According to r2SCAN, In2B2N3Sb (space group Imm2) has a V/N of 18.6 Å³/atom.
According to sX-LDA, Li2ZnSn (space group F-43m) has a V/N of 16.8 Å³/atom. Measurements on Li2ZnSn (Fm-3m) find a volume of 18.38 Å³/atom (diffraction).
At the HSE06 level, PbPdSe2O6 (space group C2/c) shows a V/N of 16.4 Å³/atom.
According to PBEsol, ordered Mg0.5Cd0.5Se (space group P-6m2) has a second-order elastic constant C44 of 20.15 GPa, a Poisson's ratio (Voigt–Reuss–Hill average) of 0.372, a longitudinal wave velocity of the polycrystalline aggregate of 3.960 km s⁻¹, a transverse wave speed c_T in a polycrystalline solid of 1.786 km s⁻¹ and a Debye temperature Θ_D from the average sound velocity of 202.9 K.
According to PBEsol, BaAuGe3 (space group I4mm) has a formation energy per atom of -0.52 eV/atom.
According to PBEsol, Ni3Ag3Sn2 (space group P4mm) (under biaxial strain of -3.6% in the (001) plane) (remark: doubtful) has an E_strained − E_unstrained of 10.17 meV per atom.
At the vdW-DF-cx level, CrIr2Sn (space group Fm-3m) shows a N(E) within ~0.2 eV of E_F of 0.715 states/eV per atom, a mean carrier speed at the Fermi energy of 2.265 10⁵ m/s, an electron spin polarization in an energy window around E_F of 76.78 % and a largest single-site spin moment (m_max) of 2.912 μ_B.
According to PBEsol, Sc6AlGaO2 (space group Fmmm) (-1.5% uniaxial strain along [010], other dimensions held) has a N(E) within ~0.2 eV of E_F of 0.567 states/eV per atom, an E_strained − E_unstrained of 2.742 meV per atom and a uniaxial stress (+ tensile, − compressive) of -3.669 GPa.
At the PET-OMat-S (machine-learned potential) level, CoPd2 (space group Pnma) (remark: without LO-TO splitting) shows a top zone-centre optical mode of 222 cm⁻¹.
At the PBEsol+DMFT level, Ti2CrN3 (space group I4/mmm) (under biaxial strain of -0.75% in the (001) plane) shows a largest paramagnetic-state d-shell local moment at long times of 1.701 μ_B and a largest equal-time local magnetic moment of any d shell of 2.330 μ_B.
According to HSEsol, Sc2Ni9Ga (space group P4/mmm) (under biaxial strain of -1.2% in the (001) plane) (remark: doubtful: the cells may be in different spin or electronic states, so their differences needn't come from the stated change) has a V/N of 11.6 Å³/atom.
According to MACE-MPA-0 (machine-learned potential), Zr2NiSbP (space group P63/mmc) (under biaxial strain of +3.6% in the (0001) plane) has an E_strained − E_unstrained of 26.61 meV per atom and a mean biaxial stress (tension positive) of 5.919 GPa.
According to HSE06, LiO2 (space group P42/mnm) has a V/N of 10.1 Å³/atom. Experimentally, LiO2 (Fm-3m) has a volume of 8.59 Å³/atom (diffraction).
At the r2SCAN level, Ta4V6PbSi (space group P-3m1) (using the Ta4V6GeSi cell parameters) shows an average distance from each atom to its closest neighbor of 2.564 Å and an average distance from the Pb site to its 12 nearest neighbors of 2.782 Å.
According to vdW-DF-C09, wolframite-type ScTaO4 (-2.4% uniaxial strain parallel to [010]) has a hole conductivity effective mass (directional harmonic mean) of 2.646 m0.
According to MS-PBEl, FePbGe (space group P4/mbm) has a calculated band gap of 0.00 eV.
According to HSE06, Cr2NbWN4 (space group P3m1) has a calculated band gap of 0.00 eV.
At the r2SCAN level, Mo2Ga3Si (space group Fdd2) (using the V2Ga3Si cell parameters) shows a N(E) within ~0.4 eV of E_F of 0.333 states/eV per atom.
According to LDA, SnAt2 (space group P63mc) has a m_e* of 0.18 m0.
According to r2SCAN, HfRh5 (space group Cmmm) (under biaxial strain of -1% in the (001) plane) has a calculated band gap of 0.00 eV.
At the MS2 level, HfSn2GeO8 (space group Cmmm) shows a calculated band gap of 2.17 eV.
According to MACE-MPA-0 (machine-learned potential), Ni8N (space group Fm-3m) (+1.5% uniaxial strain parallel to [001]) has a V/N of 10.4 Å³/atom.
At the SG4 level, ordered LaAs0.8Sb0.2 (space group I4/mmm) (under biaxial strain of +1.5% in the (001) plane) shows a V/N of 30.1 Å³/atom.
At the rMS-RPBEl level, Ti9Al3C2N (space group P-3m1) shows a calculated band gap of 0.00 eV.
According to r2SCAN, Al3BN3P (space group Cm) (remark: doubtful: the gap is so narrow that the bands may be crossed or inverted) has a calculated direct band gap of 0.256 eV.
At the PET-OMat-S (machine-learned potential) level, CaLaAuSSe2 (space group Cmcm) (external pressure of 8 GPa) shows a V/N of 22.3 Å³/atom.
At the r²SCAN+D3(BJ) level, CS2 (space group Pnma) shows a V/N of 26.0 Å³/atom.
According to PET-OMat-S (machine-learned potential), V7Ge (space group Pm-3) has a V/N of 13.5 Å³/atom.
At the r²SCAN+rVV10 level, SnReSSe3 (space group Pm) shows a formation energy per atom of -0.30 eV/atom.
At the OFR2 level, U2Ru3Al (space group P63/mmc) (remark: doubtful: it includes the strain energy of another functional's geometry) shows a formation energy per atom of -0.34 eV/atom.
According to HSE06, TiNi4Al5 (space group P4/mmm) (+2% biaxial strain in the (001) plane, other dimensions held) has a N(E) within ~0.2 eV of E_F of 0.293 states/eV per atom.
According to MS-PBEl, Mg3Sn5 (space group Pmmm) (using the In3Sn5 cell parameters) (remark: doubtful) has a N(E) within ~0.2 eV of E_F of 0.438 states/eV per atom.